Computed values

HSE06 predicts that As2Si5Zn in P-4m2 has a net magnetic moment μ of 0.0 μB per atom.
r²SCAN predicts that wurtzite BP has a ΔH_f of -0.5 eV per atom. In experiments on BP (cubic, F-43m), the formation enthalpy is -27.6 kcal/mol (298 K).
an independent-particle absorption spectrum (r²SCAN+rVV10, shifted to HSE06's gap) predicts that Li2V2SeS3 in Pmc21 has a theoretical maximum solar cell efficiency for a film 30 nm thick of 23.3 %, a calculated absorption onset offset E_onset − E_g of 0.03 eV, a 589 nm birefringence of 1.407 and a refractive index at 589 nm of 2.92.
r²SCAN gives CrO4V-III a mean atomic volume of 11 Å3/atom. Experiment gives it a volume of 11.38 Å³/atom (diffraction).
r²SCAN+rVV10 predicts that Hf3S12Sn5 in Pm has a net magnetic moment μ of 0.0 μB per atom.
r²SCANh predicts that Bi2O3 in C2/m has a mean atomic volume of 16 Å3/atom. In the lab, Bi2O3 (P-421c) shows a volume of 16.88 Å³/atom (diffraction).
r²SCAN+U predicts that O6TiV2 in Pmn2_1 has a mass density of 4.48 g/cm³.
r²SCAN predicts that AcHO(001) surface in Pnma has an E_surf of 0.9 J/m^2.
AMSET without the carriers' screening of phonons (r²SCAN's bands fitted to HSE06's, with spin-orbit coupling) predicts that Fe2SiTi in Fm-3m (temperature: 900, bands: hse06, carriers: holes, doping: 19) has an AMSET-calculated hole mobility μ_h at 900 K of 35 cm²/Vs, an AMSET-calculated p-type mobility at 900 K along the axis with the second-highest mobility of 35 cm²/Vs, a polar optical phonon (POP) fraction of intrinsic hole scattering at 900 K of 94 %, a polar optical phonon scattering rate of holes in the pure crystal at 900 K of 65.3 per ps, a hole mobility at p = 10¹⁹ cm⁻³ and 900 K (AMSET) of 34 cm²/Vs and an AMSET electrical conductivity at 900 K for a hole concentration of 10¹⁹ cm⁻³ of 54 S/cm.
r²SCAN predicts that InNi2Pa2 in P4/mbm has a mass density of 11.84 g/cm³, an E_compound − E_competing phases of -90 meV/atom, a cohesive energy of 5.30 eV per atom and an electronic DOS g(E_F) of 0.57 per eV per atom.
r²SCAN predicts that CaSc2Hf3Pt4Sn3Bi2Te in P-4m2 has a G-modulus of 42 GPa and a Young's modulus E of 110 GPa.
r²SCAN+rVV10 gives BiGaNaSb3 in Pnma a ΔH_f of -0.2 eV per atom.